Task: estimate the PBE+D3(BJ) result for SnZnO2 in P4mm.
Answer: calculated E_g 0.7 eV

In the lab, unstrained Si (Fd-3m) shows a band gap of 1.1 eV (bulk).
Task: estimate the PBE0 result for 4H-elemental silicon (ε_biax = +3% in the (11-20) plane).
Answer: calculated E_g 1.6 eV

Q: What does HSE06@PBE give for InGa2Al3N6 in P3m1 (under uniaxial strain of -3% in the [0001] direction)?
A: The calculated E_g is 2.6 eV.

When unstrained LaScO3 (Pnma) is measured, the band gap is 6.0 eV (onset of optical conductivity).
Task: estimate the GGA-PBEsol result for lanthanum scandium oxide in R-3c (at the lattice parameters of LaAlO3).
Answer: calculated E_g 4.4 eV

Task: estimate the vdW-DF-C09 result for HfWTi2O8 in Pm (ε_biax = +0.5% in the (001) plane).
Answer: calculated E_g 0.0 eV

Q: What does GGA-PBEsol give for In6MoO12 in R-3?
A: The calculated E_g is 2.1 eV.

Experiment gives unstrained RbH (Fm-3m) an optical gap of 4.91 eV (at an unstated temperature, by optical transmission).
Q: What does HSE give for B1 rubidium hydride (ε_biax = -3% in the (001) plane, all other strains zero)?
A: The calculated E_g is 3.9 eV.

Q: What does RPBE give for Sr2PbTiO6 in I4/m?
A: The calculated E_g is 1.9 eV.

In the lab, In2Ge2O7 (C2/m) at ambient pressure shows a band gap of 4.43 eV.
Task: estimate the r²SCAN result for monoclinic indium digermanate (under an applied pressure of 1.5 GPa).
Answer: calculated E_g 2.8 eV

Q: What does GGA-PBEsol give for a sheet of WS2 (+2% biaxial strain in its plane)?
A: The calculated E_g is 1.5 eV.

Task: estimate the GLLB-SC result for ordered Ge0.5Si0.5O2 in Fmmm (under an applied pressure of 16 GPa).
Answer: calculated E_g 8.6 eV

Task: estimate the HSE06@PBE result for a sheet of zinc(II) chloride.
Answer: calculated E_g 5.9 eV